Crystal & Space group & Case & Method & Remark & Highest optical phonon frequency at Γ [cm^-1] & experimental value \\
\hline
tetragonal ordered MgS0.5Te0.5 & No. 115 & - & PBEsol & without LO-TO splitting & 303 & - \\
In2GaP3 & I-4m2 & - & PBEsol & without LO-TO splitting & 341 & - \\
AlB2-type scandium diboride & - & - & PBE & without LO-TO splitting & 743 & - \\
trigonal Ga2NP & No. 156 & - & PET-OMAD-S (machine-learned potential) & without LO-TO splitting & 549 & - \\
zinc-blende AlP & F-43m & -1.6% biaxial strain in the (110) plane & WC & without LO-TO splitting & 449 & unstrained AlP (F-43m): zone-centre TO phonon 13.2 THz \\
rock-salt NaCl & Fm-3m & - & PBEsol & without LO-TO splitting & 171 & NaCl (Fm-3m): highest zone-centre phonon 164 cm⁻¹ (film, far-infrared transmission) \\
cubic MoNbNiW & No. 216 & - & r2SCAN & without LO-TO splitting & 233 & - \\
cubic F3Mg3N & No. 221 & (111) in-plane biaxial strain of +2.4%, no out-of-plane cell relaxation & PBE & without LO-TO splitting & 534 & - \\
FeSi-type GaPt & - & - & PET-OMAD-S (machine-learned potential) & without LO-TO splitting & 223 & - \\
NiAs-type palladium monotelluride & - & pressurized to 1 GPa & rev-vdW-DF2 & without LO-TO splitting & 170 & - \\
cubic titanium carbide & - & [110]–[001] shear strain: +1.12% & MACE-MPA-0 (machine-learned potential) & without LO-TO splitting & 461 & - \\
trigonal GaN3ScY & No. 156 & - & PET-OMat-S+D3(BJ) (machine-learned potential) & without LO-TO splitting & 617 & - \\